DFT (r2SCAN) run on Cd8S3Se5 (space group P3m1) finished: lattice parameter along the a axis = 4.272 Å, c lattice constant = 27.86 Å
r2SCAN+SOC run on InAsF6 (space group R-3) finished: calculated E_g = 4.0 eV
DFT (PBEsol) run on Cu2NiTi, film, in (010) orientation,, ~8 Å thick, indexed on the ordered crystal's axes, outermost Cu replaced by Ag finished: work function = 4.4 eV
DFT (PBEsol) run on Cu2O (space group Cmcm), (110)-oriented surface, 13.1 Å slab finished: electron affinity (EA) = 5.0 eV; vs expt.: Cu2O (cuprite, Pn-3m): electron affinity 3.1 eV (300 K, approximate)
DFT (PBEsol) run on V5S8 (space group C2/m), Cd_V (site 1 of 3), 1 out of 10 finished: density of states N(E) averaged over approximately E_F ± 0.4 eV = 0.670 states/eV per atom, spin polarization near E_F = 11.58 %, net spin magnetic moment per cell = 3.561 μB, largest on-site spin moment = 1.454 μB
DFT (PBEsol) run on Bi3PtBa (space group Pmn2_1), (010)-oriented surface, 13.1 Å slab finished: density of states N(E) averaged over approximately E_F ± 0.2 eV = 0.452 states/eV per atom
MS0 run on CuBeCsS2 (space group Cmme) finished: calculated largest energy gap near the Fermi level = 1.974 eV, calculated energy gap between occupied and unoccupied states = 1.974 eV
hybrid DFT (HSE06) run on HgCdAg4Br8 (space group Amm2) finished: density = 4.787 g cm⁻³, mean distance to the closest neighbouring atom = 2.665 Å, lattice parameter along the a axis = 8.897 Å, b-axis lattice constant = 8.890 Å, c lattice constant = 12.14 Å, mean nearest-neighbour (NN) distance of mercury for a coordination number of 4 = 2.656 Å
hybrid DFT (HSE06) run on Cr2FeSe4 (space group C2/m), (110)-oriented surface, 17.0 Å slab (remark: doubtful: the run may have ended in a false, metastable or unconverged electronic or spin state) finished: density of states N(E) averaged over approximately E_F ± 0.2 eV = 0.113 states/eV per atom, spin polarization near E_F = 81.94 %, largest on-site spin moment = 3.224 μB
DFT (r2SCAN) run on PtNiCoSi3 (space group Pm) finished: atomic volume = 12 Å³/atom
r2SCAN+SOC run on La2PtPd2 (space group Immm) (remark: doubtful: it includes the strain energy of another functional's geometry) finished: formation energy per atom = -0.9 eV atom⁻¹
DFT (r2SCAN) run on Mg2GeO4 (space group R-3), neutral Mg vacancy (site 1 of 2), 42-atom cell finished: net spin magnetic moment per cell = 2 μB, largest on-site spin moment = 0.607 μB
SCAN+rVV10 run on ULi2N2 (space group P-3m1) finished: magnetic moment per atom = 0.4 μB per atom
DFT (LDA) run on Ti2Mo2SSe7 (space group P3m1), neutral Ti vacancy (site 2 of 2), 36-atom cell (remark: doubtful: the cells may differ in a second way, such as a distortion that only some of them made, so their differences needn't come from the stated change) finished: density of states N(E) averaged over approximately E_F ± 0.4 eV = 0.358 states/eV per atom
DFT (r2SCAN) run on Al2Fe3 (space group Fdd2), (100)-oriented surface, 6.4 Å slab (remark: doubtful: the cells may differ in a second way, such as a distortion that only some of them made, so their differences needn't come from the stated change) finished: density of states N(E) averaged over approximately E_F ± 0.2 eV = 0.631 states/eV per atom, spin polarization near E_F = -35.73 %, largest on-site spin moment = 2.708 μB
SevenNet-l3i5 (machine-learned potential) run on CrTa4 (space group I4/m), (100)-oriented surface, 10.8 Å slab finished: surface energy γ = 2.4 J/m^2
DD-r2SCANH run on TaFeCaO5 (space group C2/c) finished: calculated largest energy gap near the Fermi level = 4.542 eV, calculated energy gap between occupied and unoccupied states = 4.542 eV, largest on-site spin moment = 4.126 μB
hybrid DFT (HSE06) run on NiPd2Co2Fe5 (space group P4/mmm) (remark: doubtful: it relaxed to a cell whose proportions differ from the given one's by over 8%) finished: formation energy per atom = -0.3 eV atom⁻¹
hybrid DFT (HSE06) run on MoNb3 (space group Fm-3m), neutral Vac_Mo, Mo-rich limit, 32-atom supercell (remark: doubtful: it includes the strain energy of another functional's geometry) finished: defect formation energy = 3.7 eV
DFT (LDA) run on Mn12Ti (space group C2/m), neutral Vac_Mn (12-fold site), Ti-rich limit, 26-atom supercell (remark: doubtful: it includes the strain energy of another functional's geometry) finished: defect formation energy = 2.1 eV
DFT (LDA) run on InTl4Br5 (space group I4/m), (100)-oriented surface, 5.2 Å slab (remark: doubtful: it includes the strain energy of another functional's geometry) finished: surface energy γ = 0.2 J/m^2
hybrid DFT (HSE06) run on wolframite-type ScNbO4 (space group P2/c), Na substituting for Sc, 1 in 4 finished: calculated largest energy gap near the Fermi level = 2.675 eV, calculated energy gap between occupied and unoccupied states = 2.201 eV, net spin magnetic moment per cell = 2 μB, largest on-site spin moment = 0.817 μB; vs expt.: ScNbO4 (P2/c): optical gap 4.8 eV (from a fit with excitons, not a Tauc plot, at room temperature, by diffuse reflectance, on a powder)
DFT (r2SCAN) run on Ni4Mg2C (space group I4_1/amd), (001)-oriented surface, 16.8 Å slab finished: work function = 4.0 eV
DFT (r2SCAN) run on TiC (space group P6_3/mmc) finished: lattice parameter along the a axis = 3.045 Å, c lattice constant = 5.362 Å, density = 4.619 g cm⁻³, mean distance to the closest neighbouring atom = 2.211 Å, mean nearest-neighbour (NN) distance of titanium for a coordination number of 6 = 2.211 Å; vs expt.: a = 3.06 Å (hexagonal martensite, deformation-induced martensite); TiC (cubic, Fm-3m): density 4.92 g/cm³ (theoretical)